crystal	symmetry	system	expt.	method	remark	result
orthorhombic CoCu5Sn2	No. 25	at a pressure of 2.5 GPa	-	r2SCAN meta-GGA	-	DOS at the Fermi level 0.466 states/eV per atom
rhombohedral BiFe2O6Ti	No. 146	-	-	revPBE	-	DOS at the Fermi level 1.227 states/eV per atom; spin polarization around the Fermi energy 12.14 %; largest single-site spin moment (m_max) 3.731 μ_B
orthorhombic TaTi	No. 65	-2.4% [100] uniaxial strain, lateral dimensions fixed	-	r2SCAN meta-GGA	-	DOS at the Fermi level 1.607 states/eV per atom; ⟨vF⟩ 3.833 10⁵ m/s; E(ε) − E(0) 6.355 meV per atom; σ_uniaxial (tensile > 0) -4.977 GPa
hexagonal GaPd2	No. 189	-	-	DFT (PBE)	-	DOS at the Fermi level 0.381 states/eV per atom
δ′-NTi2	-	(001) biaxial strain, ε∥ = +3%, ε⊥ = 0	-	DFT (PBEsol)	-	DOS at the Fermi level 0.459 states/eV per atom; E(ε) − E(0) 33.92 meV per atom; ⟨σ∥⟩ (tension positive) 13.50 GPa
cubic perovskite BaO3Ru	No. 221	-	-	DFT (PBE)	-	DOS at the Fermi level 0.426 states/eV per atom; spin polarization around the Fermi energy -5.97 %; polycrystalline shear modulus in the Voigt-Reuss-Hill approximation 81.88 GPa; VRH Young's modulus 207.4 GPa; second-order elastic constant C11 254.4 GPa; second-order elastic constant C12 94.95 GPa
B2 MnV	-	-	-	DFT (PBEsol)	-	DOS at the Fermi level 0.286 states/eV per atom; ⟨vF⟩ 5.970 10⁵ m/s; polycrystalline shear modulus in the Voigt-Reuss-Hill approximation 129.7 GPa; VRH Young's modulus 334.6 GPa; second-order elastic constant C11 534.1 GPa; second-order elastic constant C12 131.2 GPa
monoclinic Co2Fe3Ni2	No. 8	(010) in-plane biaxial strain of +4.5%	-	DFT (PBEsol)	-	DOS at the Fermi level 1.194 states/eV per atom; spin polarization around the Fermi energy -71.86 %; largest single-site spin moment (m_max) 2.695 μ_B; E(ε) − E(0) 45.62 meV per atom; ⟨σ∥⟩ (tension positive) 13.20 GPa
monoclinic O3Ru2	No. 15	-	-	DFT (PBE)	-	DOS at the Fermi level 0.268 states/eV per atom
orthorhombic As4BaFe4Rb	No. 65	-	-	DFT-LDA	-	DOS at the Fermi level 0.890 states/eV per atom; largest single-site spin moment (m_max) 0.001 μ_B; spin polarization around the Fermi energy -47.67 %
tetragonal Ga4LaPt4Y	No. 99	at a pressure of 4 GPa	-	DFT (PBEsol)	doubtful	DOS at the Fermi level 0.608 states/eV per atom
In2SbBi	P4mm	at 6 GPa	-	vdW-DF2	-	DOS at the Fermi level 0.284 states/eV per atom; ⟨vF⟩ 6.399 10⁵ m/s
ZrNbN2	I41/amd	+2% biaxial strain in the (001) plane	-	optB88-vdW	-	DOS at the Fermi level 0.467 states/eV per atom
tetragonal AuMnSb	No. 129	-	AuMnSb (F-43m): ordered moment = 4.2 μB (for Mn)	DFT (PBEsol)	not the ground state	DOS at the Fermi level 0.570 states/eV per atom; spin polarization around the Fermi energy -7.56 %; largest single-site spin moment (m_max) 3.020 μ_B
YB6	Pm-3m	-	Young's modulus = 383 GPa	r2SCAN meta-GGA	-	DOS at the Fermi level 0.115 states/eV per atom; polycrystalline shear modulus in the Voigt-Reuss-Hill approximation 88.54 GPa; VRH Young's modulus 228.1 GPa; second-order elastic constant C11 480.7 GPa; second-order elastic constant C12 28.68 GPa; second-order elastic constant C44 41.58 GPa
hexagonal MoNbS2Se2	No. 187	-	-	PBE+D3(BJ)	-	DOS at the Fermi level 0.502 states/eV per atom
tetragonal CoMn	No. 123	(110) biaxial strain, ε∥ = -3%, ε⊥ = 0	-	LDA (VWN)	-	DOS at the Fermi level 1.490 states/eV per atom; ⟨vF⟩ 3.048 10⁵ m/s; spin polarization around the Fermi energy -0.79 %; largest single-site spin moment (m_max) 0.254 μ_B
rhombohedral CaGe2	No. 166	using the CaSi2 cell parameters	-	PBE+D3(BJ)	-	DOS at the Fermi level 0.152 states/eV per atom
MnS	P63/mmc	+1.12% shear strain between [1-100] and [0001]	unstrained MnS (α, Fm-3m): ordered moment = 5 μB (for Mn, low temperature, neutron diffraction)	WC	-	DOS at the Fermi level 0.089 states/eV per atom; largest single-site spin moment (m_max) 3.675 μ_B; E(ε) − E(0) 0.275 meV per atom; tangential stress 0.511 GPa
hexagonal NZr	No. 187	-	-	optB88-vdW	-	DOS at the Fermi level 0.916 states/eV per atom; ⟨vF⟩ 2.795 10⁵ m/s
hexagonal MoN	No. 194	(0001) in-plane biaxial strain of -2%	-	DFT (PBEsol)	-	DOS at the Fermi level 0.357 states/eV per atom; E(ε) − E(0) 20.27 meV per atom; ⟨σ∥⟩ (tension positive) -16.59 GPa
monoclinic SiSn	No. 8	-	-	revPBE	-	DOS at the Fermi level 0.440 states/eV per atom
trigonal CNTaTi	No. 156	using the TaMoCN cell parameters	-	optB86b-vdW	-	DOS at the Fermi level 0.680 states/eV per atom
orthorhombic MoO4W	No. 65	+1.5% [010] uniaxial strain, lateral dimensions fixed	-	DFT (PBE)	-	DOS at the Fermi level 0.301 states/eV per atom; E(ε) − E(0) 4.853 meV per atom; σ_uniaxial (tensile > 0) 9.076 GPa